Compound & Space group & System & experimental value & Method & Remark & Result \\
\hline
TaNbCo6 & P4/mmm & ε_biax = +2.4% in the (100) plane, all other strains zero & - & SevenNet-0 (machine-learned potential) & - & energy difference ΔE with respect to the unstrained lattice 18.50 meV/atom; average in-plane normal stress (+ tensile, − compressive) 9.521 GPa \\
MgSc2S4 & Fd-3m & started as Fd-3m & a = 10.63 Å (spinel) & r2SCAN & - & D_calc 2.656 g/cm³; ⟨d_NN⟩ 2.488 angstrom; unit-cell edge length a 10.66 angstrom; smallest separation between any scandium atom and another atom 2.588 angstrom \\
Co2SSb2O & Pm & ε_biax = +1.5% in the (010) plane, all other strains zero & - & PBE & - & energy difference ΔE with respect to the unstrained lattice 5.510 meV/atom; average in-plane normal stress (+ tensile, − compressive) 3.617 GPa \\
W2NbSi6 & Fmmm & - & - & PBE & - & volume 14 Å3/atom \\
Zn2STe & P3m1 & - & - & LDA & - & volume 23 Å3/atom \\
PdCoOSe & R3m & -1.5% [0001] uniaxial strain & - & PBEsol & - & volume 14 Å3/atom \\
Ti4AlN5 & R-3m & - & - & optB88-vdW & doubtful: it includes the strain energy of another functional's geometry & E_f -2.0 eV per atom \\
Mg4HfSiO8 & C2/m & -2% [010] uniaxial strain & - & PET-OMAD-S (machine-learned potential) & - & energy difference ΔE with respect to the unstrained lattice 2.208 meV/atom; uniaxial tensile stress (negative in compression) -3.368 GPa \\
HfW7N8 & Cmmm & - & - & PBEsol & - & density of states N(E) averaged over approximately E_F ± 0.4 eV 0.503 states/eV per atom \\
TiZr3O8 & I4/mmm & lattice fixed to that of HfZr3O8 & - & PBE & - & theoretical minimum vertical band gap 1.629 eV \\
LiI & I4/mmm & - & LiI (NaCl structure, Fm-3m): band gap 6.1 eV & r2SCAN+rVV10 & - & theoretical minimum vertical band gap 4.767 eV \\
Na2HCl & R-3m & -1% biaxial strain in the (10-10) plane & - & PBE & - & unit-cell edge length a 3.789 angstrom; lattice parameter c 18.32 angstrom; D_calc 1.819 g/cm³; ⟨d_NN⟩ 2.597 angstrom; shortest Na nearest-neighbour distance 2.541 angstrom; maximum first-shell Na–neighbour separation r_max 2.770 angstrom \\
CoVSe4 & Cmmm & - & - & SevenNet-0 (machine-learned potential) & - & E_f -0.3 eV per atom \\
Na2YSe2F & Cmmm & - & - & RPBE & - & volume 25 Å3/atom \\
CoNi3Ge2Si2 & Pm & +1.2% biaxial strain in the (001) plane & - & PBEsol & - & maximum first-shell Ge–neighbour separation r_max 2.796 angstrom; (001) out-of-plane strain -1.181 % \\
HfSSe & P2/m & - & - & SCAN & doubtful: it includes the strain energy of another functional's geometry & E_f -1.6 eV per atom \\
KSrHfBiO6 & P4/nmm & - & - & LAK & doubtful: it includes the strain energy of another functional's geometry & E_f -2.5 eV per atom \\
Nb6Zn7 & R-3m & - & - & PBE+SOC & - & density of states N(E) averaged over approximately E_F ± 0.4 eV 0.633 states/eV per atom \\
CrMo3O12 & Pm & on the lattice of WMo3O12 & - & rev-vdW-DF2 & doubtful & theoretical minimum vertical band gap 1.217 eV \\
CsGaRe2O6 & P4/mmm & - & - & PBE & - & density of states N(E) averaged over approximately E_F ± 0.2 eV 0.545 states/eV per atom \\
rock-salt InN & Fm-3m & - & - & rSCAN & - & energy difference ΔE with respect to the wurtzite phase 178.7 meV/atom \\
Ti4CN3 & Cmmm & - & - & PBE & - & density of states N(E) averaged over approximately E_F ± 0.2 eV 0.378 states/eV per atom \\
MgHg4Se5 & I-4m2 & - & - & PBEsol & - & c44 21.26 GPa; VRH Poisson's ratio 0.371; longitudinal wave velocity of the polycrystalline aggregate 3.115 km s⁻¹; aggregate shear-wave velocity V_S 1.409 km s⁻¹; Debye temperature Θ_D from the average sound velocity 155.0 K \\
Na2V3SeO8 & R-3m & - & - & PBE+U & - & largest atomic spin magnetic moment 1.790 μ_B \\
TaNbN2 & P-6 & - & - & PBE & doubtful: it includes the strain energy of another functional's geometry & E_f -1.2 eV per atom \\
LiAu2 & P-3m1 & - & - & PET-OMAD-S (machine-learned potential) & without LO-TO splitting & highest optical phonon frequency at Γ 421 cm^-1 \\
YHf2Zr & Pmm2 & - & - & LDA & - & E_f 0.1 eV per atom \\
WMoO6 & P2_1/m & ε_biax = +3% in the (001) plane, all other strains zero & - & HSE06@PBE & - & theoretical minimum vertical band gap 1.709 eV \\
MgNb2O6 & P4_2/mnm & - & MgNb2O6 (Pbcn): optical gap 4.2 eV (single crystal, 15 K, optical absorption edge) & HSE06@PBE & - & theoretical minimum vertical band gap 4.160 eV \\
AuTe2I & Pmma & - & - & PBEsol & - & E_f -0.2 eV per atom \\
GeWO5 & Amm2 & - & - & PET-OMAD-S (machine-learned potential) & - & bulk modulus K 191 GPa \\
reidite (ZrSiO4) & - & (001) in-plane biaxial strain of -0.5% & - & PBE & - & theoretical minimum vertical band gap 4.310 eV \\